DFT results

We ran r²SCAN on Sn₃Si₃N₈ in Pm and found that its unit-cell edge length a is 8.207 Å, its lattice parameter b is 3.142 Å and its lattice parameter c is 8.231 Å.
When TiVGe₂Si₂ in F222 is calculated with GGA-PBE, the V/N is 14.4 Å^3/atom.
We ran GGA-PBE on NaLiAl₂O₄ in C222₁ and found that its formation energy from the elements is -2.62 eV per atom.
When a V_Cd⁰ center in CdZn₂O₃ in P6₃mc (36-atom cell, chemical potentials of the pure elements) is calculated with MACE-MPA-0 (machine-learned potential), the energy of formation is 3.88 eV.
We ran LDA on a (100)-oriented In₂GaAl₃As₆ surface in C2/m (13.6 Å thick) and found that its specific surface energy is 0.65 J/m².
When NbSi₂ (niobium disilicide) in P3₁12 is calculated with r²SCAN, the near-Fermi-level density of states (DOS, window half-width ≈ 0.4 eV) is 0.301 states/eV per atom.
When In₄TeSeS₂ in Pm is calculated with rev-vdW-DF2, the formation energy from the elements is -0.47 eV per atom.
When a Bi_Si center (site 1 of 3) in 6H-carborundum (1 in every 24 substituted) is calculated with RPBE (remark: doubtful: it includes the strain energy of another functional's geometry), the substitution energy is 6.77 eV.
We ran r²SCAN on RbAgIn2Br8 in P-1 (remark: doubtful: the cell and its end members may not have kept one structure) and found that its alloy formation enthalpy from the P21/c parent compounds RbInBr₄ and AgInBr₄ is 6.314 meV/atom.
When a Tiᵢ⁰ center in α-titanium(III) chloride (supercell of 32 atoms, under titanium-rich conditions) is calculated with PBE+D3(BJ), the energy of formation is -0.77 eV.
We ran GGA-PBEsol on In₃Al₂As₄P in P1 and found that its average electron effective mass is 0.05 m_0.
We ran PBE+D3(BJ) on a P_Se center in WSSe in P-6m2 (1 in every 8 substituted) and found that its substitution energy is 1.25 eV.
When SrRh2Ge2 in I4/mmm is calculated with GGA-PBE, the calculated band gap is 0.00 eV.
We ran AM05 on Mg3Zn3TeSe5 in P31m and found that its V/N is 25.6 Å^3/atom.
When a (100)-oriented rutile germanium oxide surface in P4₂/mnm (8.8 Å thick) is calculated with PBE+D3(BJ), the ionisation energy is 8.52 eV.
When the (110) surface of CaBrCl (calcium bromide chloride) in P2/m (10.6 Å thick) is calculated with GGA-PBEsol, the ionisation energy is 6.87 eV.
We ran GGA-PBE on Fe₈CN in Fm-3m (remark: doubtful) and found that its net magnetic moment μ is 1.88 Bohr magnetons per atom.
We ran GGA-PBEsol on As substituting for S (next to 1 Nb and 2 Ta) in a sheet of Ta3NbS8 (1 in 24) and found that its electron work function is 5.95 eV.
We ran GGA-PBEsol on VSiC₂ in P3m1 and found that its near-Fermi-level density of states (DOS, window half-width ≈ 0.4 eV) is 0.543 states/eV per atom, its degree of spin polarisation around EF is 5.55 % and its largest atomic spin magnetic moment is 0.290 μ_B.
We ran PET-OMAD-S (machine-learned potential) on a Sb_P center (3-fold site) in MoNiP in P-62m (1 in every 9 substituted) and found that its substitution energy is 2.98 eV.
We ran AM05 on a (010)-oriented HfTaCrN₃ surface in Imm2 (8.7 Å thick) and found that its calculated band gap is 0.00 eV.
We ran LDA on InGaMgO₄ in R3m and found that its unit-cell edge length a is 3.308 Å and its lattice parameter c is 25.01 Å.
Experiment gives TaC (Fm-3m) a volume of 11.04 Å³/atom (diffraction). We ran LDA on TaC (tantalum monocarbide) in F-43m and found that its V/N is 13.6 Å^3/atom.
We ran GGA-PBEsol on Pt₂GeSi in P2₁/m and found that its V/N is 15.5 Å^3/atom.
When a V_Ge⁰ center in phenacite-type germanium(IV) nitride (28 atoms/cell) is calculated with GGA-PBEsol (remark: doubtful), the total spin moment per cell is 4 μ_B and the largest atomic spin magnetic moment is 0.734 μ_B.
We ran GGA-PBE on InAl₄GaN₆ in Cm and found that its alloy formation enthalpy from the Cm parent compounds InGa₅N₆ and InAl₅N₆ is -3.840 meV/atom.
We ran GGA-PBEsol on the (11-20) surface of InScN2 in P3m1 (5.3 Å film) and found that its mean distance to the closest neighbouring atom is 2.049 Å, its height difference between the highest and lowest nuclei in the film is 3.584 Å and its min. internuclear distance is 2.002 Å.
We ran MACE-MPA-0 (machine-learned potential) on a S_Mo⁰ center (next to 6 Se) in MoSSe in P-6m2 (24-atom cell, chemical potentials of the pure elements) (remark: doubtful: it includes the strain energy of another functional's geometry) and found that its energy of formation is 4.74 eV.
When the (100) surface of ScB2N3 in C2/m (15.9 Å film) is calculated with GGA-PBE (remark: doubtful), the electron work function is 4.32 eV.
When a (010)-oriented In₂GaAlN₄ surface in Cm (5.0 Å thick) is calculated with AM05 (remark: doubtful: it includes the strain energy of another functional's geometry), the specific surface energy is 1.64 J/m².
We ran PET-MAD-S 1.6 (machine-learned potential) on a (110)-oriented zinc-blende cadmium(II) selenide surface in F-43m (8.8 Å thick) and found that its specific surface energy is 0.36 J/m².
When Hf2TiC3 in Immm is calculated with SevenNet-l3i5 (machine-learned potential), the V/N is 11.8 Å^3/atom.